* Ga$_{4}$NPAs$_{2}$ in Cm: PBE cell volume per atom 19.6 Å3/atom
* Ag5CdSn2 in Pmm2, +1% uniaxial strain along [100]: vdW-DF-cx cell volume per atom 19.0 Å3/atom
* ordered In$_{0.75}$Ga$_{0.25}$Se in P3m1, under biaxial strain of -1% in the (0001) plane: PBE+D3(BJ) reciprocal of the direction-averaged inverse hole effective mass 0.162 m0
* W5GeSi9 in Fmm2: rev-vdW-DF2 (remark: doubtful: it includes the strain energy of another functional's geometry) heat of formation -0.17 eV atom⁻¹
* θ-Ni$_{2}$Si in P6$_{3}$/mmc, P = 10 GPa: PBE unit cell dimension a 3.862 Å, lattice constant c 4.895 Å, mass density 7.639 g cm⁻³, ⟨d$_{NN}$⟩ 2.302 Å, mean Si-site bond distance (CN = 11) 2.441 Å; vs experiment: Ni2Si (θ, hexagonal, high-temperature, P63/mmc) at ambient pressure: density = 7.91 g/cm³; Ni2Si (P63/mmc) at ambient pressure: a = 3.836, c = 4.948 Å (diffraction)
* tin bismuth telluride (SnBi$_{2}$Te$_{4}$) in I$\bar{4}$m2, -1% strain applied along the [001] axis: PBE cell volume per atom 35.6 Å3/atom
* ZnSe in F-43m, on the lattice of ZnS: PBEsol static dielectric constant 8.8; vs experiment: unstrained ZnSe (phase not stated): static permittivity = 9.1 (single crystal, low frequency, cubic)
* indium gallium aluminum phosphide (InGaAlP$_{3}$) in Imm2, under biaxial strain of -2% in the (001) plane: PBE lowest zone-center optical phonon frequency (negative if imaginary) 73.14 1/cm, average high-frequency dielectric constant 9.903, polarization-averaged long-wavelength refractive index 3.147
* Ba-Sr-Bi compound BaSrBi in Imm2: PBE cell volume per atom 43.4 Å3/atom
* Co$_{2}$CS in Pmn2$_{1}$, -1.5% (010) biaxial strain, out-of-plane dimension fixed: LDA calculated E$_{g}$ 0.00 eV
* TaNbP2 in P-6: PET-OMat-S (machine-learned potential) cell volume per atom 18.1 Å3/atom
* zirconium selenide (ZrSe$_{2}$) in P$\bar{3}$m1, -1% strain applied along the [1$\bar{1}$00] axis: MACE-MPA-0+D3(BJ) (machine-learned potential) cell volume per atom 24.4 Å3/atom
* palladium nickel silicide (PdNiSi$_{2}$) in P4mm, P = 1.5 GPa: r²SCAN DOS near E$_{F}$ (about ±0.2 eV) 0.261 states/eV per atom, mean Fermi velocity ⟨v$_{F}$⟩ 6.671 10⁵ m/s
* beta′-TiNi$_{2}$Al: PBE cell volume per atom 12.8 Å3/atom
* Y$_{6}$InC$_{2}$Pb in P4/mmm: LDA cell volume per atom 22.3 Å3/atom
* lithium calcium cadmium silicide (Li$_{4}$CaCdSi$_{2}$) in R$\bar{3}$m: PBE heat of formation -0.20 eV atom⁻¹